Computed values

Within r²SCAN+rVV10, monoclinic tricobalt tetraselenide (C2/m) is found to have a volume of 16.6 Å³ per atom. Experiment gives it a volume of 16.40 Å³/atom (diffraction).
monoclinic Bi1 Lu7 Mo4 O24 (C2) was studied in r²SCAN+U, where its theoretical band gap equals 1.66 eV.